DFT results

KVO3 (Pbcm) by r2SCANh → low-frequency dielectric constant 12.0; vs measured: static permittivity 9.5 (single crystal, along c)
SrBi₂Nb₂O₉ (Cmc2₁, orthorhombic) by DFT-HSE06 → lattice parameter a 25.106 angstrom, b 5.568 angstrom, lattice constant c 5.621 angstrom; vs measured: a = 25, b = 5.506, c = 5.506 Å (diffraction, on the paper's own axes)
A-type Pr₂O₃ (P3̄m1, trigonal) by DFT-HSE06 (remark: 4f levels left out) → computed direct gap E_g^dir 5.54 eV
rock-salt BaO (Fm-3m), on the r2SCAN structure by LC-ωPBE → computed direct gap E_g^dir 8.55 eV; vs measured: smallest direct gap 3.98 eV (NaCl type, single crystal, 2 K, direct gap at X point)